1. Sc2MgC2 [P-6m2, no. 187]: MACE-MPA-0 (machine-learned potential) V/N 15.1 Å³/atom
2. Zr3HfC3N [R3m, no. 160]: PET-OMat-S (machine-learned potential) V/N 12.7 Å³/atom
3. IrRhCu6 [P-6m2], at 4 GPa: DFT (LDA) V/N 11.5 Å³/atom
4. Mn2SeTe [P2/m]: PET-OMat-S (machine-learned potential) V/N 22.3 Å³/atom
5. W2TeMoO12 [Pmmm]: DFT-r2SCAN V/N 13.5 Å³/atom
6. wurtzite InN [P63mc]: GFN1-xTB (tight binding) V/N 17.4 Å³/atom [expt.: volume 15.39 Å³/atom (diffraction)]
7. TiSiO4 [F-43m]: DFT-PBEsol V/N 20.6 Å³/atom
8. beta-LiPb [Pm-3m], -1.2% uniaxial strain along [110]: PET-MAD-S 1.6 (machine-learned potential) V/N 22.2 Å³/atom [expt.: unstrained LiPb (Pm-3m): volume 21.84 Å³/atom (diffraction)]
9. TiHI [P63/mmc, no. 194]: SevenNet-0 (machine-learned potential) V/N 23.8 Å³/atom
10. Bi2Cd3S2Cl8 [C2/m, no. 12]: PBE+D3(BJ) V/N 26.1 Å³/atom
11. NbReS4 [P-6m2]: PBE+D3(BJ) V/N 17.8 Å³/atom
12. Ru2TiWO8 [P2/m, no. 10]: DFT-PBEsol V/N 10.6 Å³/atom
13. Hg4S2TeSe [P-4m2]: DFT-PBEsol V/N 28.5 Å³/atom
14. L10 iron platinum [P4/mmm, no. 123]: DFT-PBEsol V/N 13.4 Å³/atom [expt.: volume 13.80 Å³/atom (diffraction)]
15. Sn2InAg [P-6m2, no. 187], under uniaxial strain of -3% in the [11-20] direction: DFT-r2SCAN V/N 26.0 Å³/atom
16. MoTiTe4 [P-6m2, no. 187]: rev-vdW-DF2 V/N 26.3 Å³/atom